Computed values

crystal & space group & system & method & theoretical largest spacing between adjacent energy levels near the Fermi level [eV] & theoretical HOMO-LUMO gap [eV] & experimental value \\
\hline
BN & I-4m2 & neutral B monovacancy, 32-atom supercell at -2% (001) epitaxial strain & DFT-r2SCAN & 3.387 & 0.685 & undoped BN (h-BN, P63/mmc): band gap = 5.9 eV (approximate) \\
Al3PSb2 & I-4m2 & - & PBE+D3 & 0.871 & 0.871 & - \\
Ge3Si3N8 & R-3m & neutral Si-on-Ge antisite (4-fold site), 28-atom cell & DFT-PBEsol & 2.371 & 2.371 & - \\
Al3BiAsSb & P3m1 & - & DFT-r2SCAN & 0.286 & 0.286 & - \\
Bi2Sb4Se3Te6 & - & two-dimensional structure & AM05 & 0.721 & 0.721 & - \\
SbSBr & Pnma & - & HSE06+D3(BJ) & 2.304 & 2.304 & band gap = 2.2 eV \\
Ag4SSe & Amm2 & - & DFT (LDA) & 0.541 & 0.541 & - \\
InGa3Te2Se2 & P3m1 & neutral Te vacancy (site 1 of 2), 32-atom cell & DFT-HSE06 & 0.423 & 0.409 & - \\